Simulation summary

We ran HSE06 on VWSiO5 (C2/c) and found that its calculated band-gap energy is 1.1 eV.

We ran r²SCAN on CaZnS2 (Cmc2_1) and found that its volume per atom is 21 Å³/atom.

We ran PET-OMat, harmonic, on a structure that the potential relaxed and DFT didn't on ErZrSbO5 (Pbcn) and found that its lowest Γ-point optical phonon frequency from a machine-learned potential (negative if imaginary) is 25 cm⁻¹, its MLIP highest zone-center phonon frequency without the non-analytical correction is 725 cm⁻¹, its MLIP-predicted frequency of the softest cell-doubling mode (negative for an unstable mode) is 17 cm⁻¹, its frequency of the most unstable phonon mode with a machine-learned interatomic potential (negative, or 0 if all modes are stable) is 0 cm⁻¹, its highest phonon frequency from a machine-learned interatomic potential is 732 cm⁻¹ and its mean phonon frequency ⟨ω⟩ (MLIP) is 317 cm⁻¹.

When NbNiC (P4/mmm) is calculated with PBEsol, the heat of formation is -0.4 eV per atom.

When NiSc3O6 (R-3) is calculated with r2SCAN+U, the calculated band-gap energy is 0.7 eV.

When the FeSi-type CrSi (210) surface is calculated with r²SCAN, the γ_surf is 2.1 J/m².

When MnRhO4 (I4_1md) is calculated with r²SCAN, the volume per atom is 10 Å³/atom.

We ran r²SCAN on CuAl3O5 (Cm) and found that its heat of formation is -2.8 eV per atom.

In the lab, MnAs (P63/mmc) shows a band gap of 0 eV (metallic, no gap). We ran r²SCAN on α-MnAs (P6_3/mmc) and found that its calculated band-gap energy is 0.0 eV.

We ran PBEsol on Co8Ge (I4/mmm) and found that its heat of formation is 0.0 eV per atom.

Experimentally, YSi2 (P6/mmm) has a volume of 17.71 Å³/atom (diffraction). When ThSi2-type YSi2 (I41/amd) is calculated with r²SCAN, the volume per atom is 19 Å³/atom.

When HfAl3Si (P-4m2) (no spin) is calculated with r²SCAN, the heat of formation is -0.3 eV per atom.